DFT results

Calculations on Ti2LaNaO6 (#121) with rev-vdW-DF2 yield a theoretical minimum direct band gap of 2.100 eV.

With PW91, we obtain for GeSi2 (P-3m1) (+3.6% biaxial strain in the (0001) plane) a theoretical minimum direct band gap of 0.416 eV.

With DFT (PBEsol), we obtain for AlB2N3 (#186) (-0.5% equibiaxial strain in (0001)) a theoretical minimum direct band gap of 4.805 eV.

Experiment gives SrSe (NaCl structure, Fm-3m) at ambient pressure a smallest direct gap of 4.47 eV (2 K, at X). With HSE06@PBE, we obtain for rock-salt SrSe (Fm-3m) (at 1 GPa) a theoretical minimum direct band gap of 3.750 eV.

In experiments on SnO2 (rutile, P42/mnm), the band gap is 3.8 eV (powder, UV-vis-NIR diffuse reflectance). With revPBE, we obtain for fluorite-type SnO2 a theoretical minimum direct band gap of 1.660 eV.

With GW (G₀W₀@PBE), we obtain for MgNaAs (#129) (+1.5% uniaxial strain parallel to [001]) a theoretical minimum direct band gap of 1.664 eV.

Calculations on ordered InAs0.5P0.5 (#156) (-1% equibiaxial strain in (0001)) with DFT (PBEsol) (remark: doubtful: the gap is so narrow that the bands may be crossed or inverted) yield a theoretical minimum direct band gap of 0.076 eV.

Calculations on PdCs2F6 (#225) (+1% uniaxial strain parallel to [111]) with HSE06@PBE yield a theoretical minimum direct band gap of 4.590 eV.